ordered Mg₀.₅Zn₂.₅PbTe₄ (P3m1) by PBEsol → hole effective mass m_h* harmonically averaged over directions 0.511 m_e
ordered SrZr₀.₅Hf₀.₅O₃ (C2/m) by PBE (remark: doubtful) → hole effective mass m_h* harmonically averaged over directions 2.237 m_e
zinc-blende CHf (F-43m) by GLLB-SC (remark: doubtful) → hole effective mass m_h* harmonically averaged over directions 0.777 m_e
GaInO₃ (R3c), +1.5% uniaxial strain along [0001] by PBEsol (remark: doubtful) → hole effective mass m_h* harmonically averaged over directions 1.477 m_e
ordered Hf₀.₅Zr₀.₅S₂ (P-3m1), -2.4% uniaxial strain along [1-100] by GLLB-SC → hole effective mass m_h* harmonically averaged over directions 0.663 m_e
Cd₂MgO₆Zn₃ (Cm), +3.6% biaxial strain in the (100) plane, other dimensions held by r2SCAN → hole effective mass m_h* harmonically averaged over directions 0.563 m_e, mean in-plane stress σ_∥ (positive = tensile) 8.591 GPa
Li₂PbSe₄Zr (Pmm2) by PBEsol (remark: doubtful: the gap is so narrow that the bands may be inverted) → hole effective mass m_h* harmonically averaged over directions 0.460 m_e
cubic perovskite GeO₃Ti by WC (remark: doubtful) → hole effective mass m_h* harmonically averaged over directions 1.473 m_e
BiS₃Sb, nanosheet, +1.5% biaxial strain in its plane by PBE (remark: doubtful) → hole effective mass m_h* harmonically averaged over directions 1.213 m_e
ordered Sn₀.₅Si₀.₅Se₂ (P2) by TPSS → hole effective mass m_h* harmonically averaged over directions 1.051 m_e
SnPb4SeTe4 (R3m) by LDA (remark: doubtful) → hole effective mass m_h* harmonically averaged over directions 0.082 m_e
BiMnNa (P4/nmm), -1.5% biaxial strain in the (110) plane by r2SCAN → hole effective mass m_h* harmonically averaged over directions 0.272 m_e, max. atomic spin moment m_s 4.177 μ_B, ΔE vs. the undeformed cell 2.105 meV/atom, mean in-plane stress σ_∥ (positive = tensile) -0.878 GPa; vs experimental value: unstrained BiMnNa (P4/nmm): ordered moment 4.5 μB (powder, for Mn, 16 K, neutron diffraction)
GaScO3 (R3) by PBEsol (remark: doubtful) → hole effective mass m_h* harmonically averaged over directions 2.239 m_e
ordered Ga₀.₆Al₀.₄P₀.₄As₀.₆ (R3m) by PBE → hole effective mass m_h* harmonically averaged over directions 0.156 m_e
ordered SnGe₀.₅Si₁.₅N₄ (Pm), -3.6% uniaxial strain along [001], other dimensions held by PBE → hole effective mass m_h* harmonically averaged over directions 1.575 m_e, ΔE vs. the undeformed cell 13.87 meV/atom, uniaxial stress σ (positive in tension) -8.941 GPa
ordered InP₀.₇₅As₀.₂₅ (I-42m) by PBEsol → hole effective mass m_h* harmonically averaged over directions 0.069 m_e, Voigt–Reuss–Hill shear modulus 30.81 GPa, Young's modulus E in the Hill approximation 79.59 GPa, single-crystal elastic constant C11 90.19 GPa, single-crystal elastic constant C12 50.29 GPa